NiCuAl2 (space group P4/mmm)
functional: PBEsol
atomic volume: 12 Å³ per atom

Rb3NiO4 (space group C2/m, No. 12)
functional: r2SCAN+U
atomic volume: 20 Å³ per atom

Fe4TlLiO8 (space group F-43m, No. 216)
functional: r2SCAN+U
atomic volume: 11 Å³ per atom

Ga2BeO4 (space group Pnma, No. 62)
functional: HSEsol
atomic volume: 11 Å³ per atom

Sn2SbAs2 (space group R-3m, No. 166)
functional: vdW-DF3-opt2
atomic volume: 26 Å³ per atom

Y3N2 (space group R-3m)
functional: r2SCAN+D4
atomic volume: 18 Å³ per atom

tetragonal MnFeAs (space group P4/nmm)
functional: r2SCAN
atomic volume: 15 Å³ per atom
experiment: volume = 14.00 Å³/atom (diffraction)

Sn3Mn8Ca4Na4Sb5 (space group P4mm, No. 99)
functional: r2SCAN
atomic volume: 25 Å³ per atom

WSeS (space group P-3m1)
functional: r2SCAN+rVV10
atomic volume: 19 Å³ per atom

Al2Cu2Li5 (space group P-3m1, No. 164)
functional: r2SCAN
atomic volume: 14 Å³ per atom

BiRbO2 (space group C2/c, No. 15)
functional: r2SCAN
atomic volume: 21 Å³ per atom

Be2LaN2 (space group P4/mbm, No. 127)
functional: r2SCAN+rVV10
atomic volume: 12 Å³ per atom

shandite-type Pb2Pd3S2
functional: r2SCAN
atomic volume: 21 Å³ per atom

KGeB3 (space group Cmcm)
functional: r2SCAN
atomic volume: 14 Å³ per atom

ZnMgGe2As4 (space group I-4, No. 82)
functional: r2SCAN
atomic volume: 24 Å³ per atom

Li2Si2O5 (space group Ccc2, No. 37)
functional: r2SCAN
atomic volume: 11 Å³ per atom
experiment: volume = 11.23 Å³/atom (293 K, diffraction)

Nb2ZrC3 (space group I4/mmm, No. 139)
functional: r2SCAN
atomic volume: 12 Å³ per atom

IrAlO4 (space group I41md, No. 109)
functional: r2SCAN
atomic volume: 10 Å³ per atom

CsKrF3 (space group Cmmm)
functional: r2SCAN
atomic volume: 22 Å³ per atom

Ca3Y3Bi2Se4 (space group P-3m1)
functional: rev-vdW-DF2
atomic volume: 27 Å³ per atom

Bi2SrO4 (space group R-3m, No. 166)
functional: HSE06+D3
atomic volume: 19 Å³ per atom

TaC (space group P63/mmc)
functional: r2SCAN+rVV10
atomic volume: 11 Å³ per atom
experiment: TaC (Fm-3m): volume = 11.04 Å³/atom (diffraction)

chalcopyrite MgSiN2
functional: r2SCAN
atomic volume: 11 Å³ per atom

ZnRu2B2 (space group Cmmm, No. 65)
functional: r2SCAN
atomic volume: 10 Å³ per atom

CuPt2TiO7 (space group P-1)
functional: HSE06
atomic volume: 11 Å³ per atom

La7Te8 (space group Cmcm, No. 63)
functional: r2SCAN+rVV10
atomic volume: 35 Å³ per atom

GaCs6Sb3 (space group P63/mmc, No. 194)
functional: HSE06+D3
atomic volume: 42 Å³ per atom
experiment: GaCs6Sb3 (P21/m): volume = 44.01 Å³/atom (diffraction)

BeBON (space group P-6m2, No. 187)
functional: r2SCAN+rVV10
atomic volume: 9 Å³ per atom

CaCu2O3 (space group Cmmm)
functional: HSEsol
atomic volume: 12 Å³ per atom

NaLaSn2(P2Se6)(P2S6) (space group P1)
functional: r2SCAN
atomic volume: 25 Å³ per atom

RhVO4 (space group Cc), no spin
functional: r2SCAN+U
atomic volume: 10 Å³ per atom

Al5Ga2 (space group P-3m1, No. 164)
functional: r2SCAN
atomic volume: 16 Å³ per atom